## triclinic SrCu2SiSSe3 (space group P1)
PBEsol results
lowest zone-centre optic mode frequency (negative when imaginary): 30.15 1/cm

## Pb4CGe3 (space group Amm2)
LDA results
heat of formation: 0.50 eV/atom

## MgCdZn2SeS3 (space group Cm)
PBEsol results
computed bandgap: 1.75 eV

## monoclinic CuAu4Sn (space group C2/m)
PET-OMAD-S (machine-learned potential) results
remark: doubtful: the cells may differ in a second way, such as a distortion that only some of them made, so their differences needn't come from the stated change
ω_max(Γ) of the simulation cell: 164.2 1/cm

## monoclinic Sr5CaGa4As8 (space group C2)
HISS results
cell volume per atom: 26.4 Å^3/atom

## hexagonal Y2Ni2GeSi (space group P-6m2)
r²SCAN results
remark: doubtful: it relaxed to a cell whose proportions differ from the given one's by over 8%
cell volume per atom: 18.4 Å^3/atom

## cubic PdMgSn (space group F-43m)
HSE06 results
cell volume per atom: 20.9 Å^3/atom

## rhombohedral MnSiO3 (space group R-3), biaxial ε∥ = +1.6%, (0001) plane
r²SCAN results
cell volume per atom: 9.6 Å^3/atom
experimental value: unstrained MnSiO3 (P-1): volume = 11.50 Å³/atom (diffraction)

## Be2MgHgSe4 (space group I-4)
PBEsol results
average electron effective mass: 0.17 mₑ

## AlInSi2S6 (space group Cm)
PET-MAD-S 1.6+D3(BJ) (machine-learned potential) results
Voigt–Reuss–Hill shear modulus: 24.09 GPa
Hill Young's modulus EH: 59.15 GPa
ω_max(Γ) of the simulation cell: 584.8 1/cm
isotropic Poisson ratio (VRH): 0.228

## monoclinic ZrSc2Fe3Pt6 (space group C2/m)
PBEsol results
cell volume per atom: 14.9 Å^3/atom

## VWPt2 (space group Cmmm)
rMS-RPBEl results
average DOS within approximately ±0.2 eV of the Fermi level: 0.765 states/eV per atom
mean carrier speed at the Fermi energy: 3.933 10⁵ m/s

## cubic ScAuGe (space group F-43m), +0.8% [111] uniaxial strain
r²SCAN results
computed bandgap: 0.35 eV

## triclinic NaSr2InI4Br2 (space group P1)
PBEsol+D3 results
computed bandgap: 3.17 eV

## orthorhombic YMoN3 (space group Pmc21)
LDA results
orientationally averaged effective hole mass (harmonic average): 1.132 mₑ

## CrMn2Ga (space group Fm-3m), -1.2% biaxial strain in the (001) plane
SOGGA results
remark: doubtful
magnetic moment: 0.26 Bohr magnetons per atom

## MgRh2B2 (space group I4/mmm)
PBEsol results
cell volume per atom: 11.5 Å^3/atom

## CaLiScIn (space group F-43m)
r²SCAN results
remark: without LO-TO splitting
highest-frequency Γ mode without LO–TO splitting: 280 1/cm

## Rb6Cl2I3Br (space group C2)
PBEsol results
computed bandgap: 3.85 eV

## rhombohedral CdHg4SeTe4 (space group R3m)
GAM results
cell volume per atom: 38.0 Å^3/atom

## Al3P2As (space group C222), at 3 GPa
PBEsol results
lowest zone-centre optic mode frequency (negative when imaginary): 94.96 1/cm
average lattice thermal conductivity at 300 K: 35.79 W/(m·K)
κl,avg (300 K, no isotope scattering): 35.79 W/(m·K)

## orthorhombic Ti2NbMoN2 (space group Imm2), using the Ti2VMoN2 cell parameters
HISS results
computed bandgap: 0.00 eV

## trigonal InAl3As4 (space group P3m1)
PBEsol results
lowest zone-centre optic mode frequency (negative when imaginary): 41.93 1/cm
average lattice thermal conductivity at 300 K: 19.89 W/(m·K)
κL perpendicular to c at 300 K: 24.24 W/(m·K)
κL,c(300 K): 11.19 W/(m·K)
κl,avg (300 K, no isotope scattering): 19.90 W/(m·K)

## trigonal BaSrCa2O2Te2 (space group P3m1), biaxial ε∥ = +2.4%, (0001) plane
r²SCAN results
ε(0): 15.5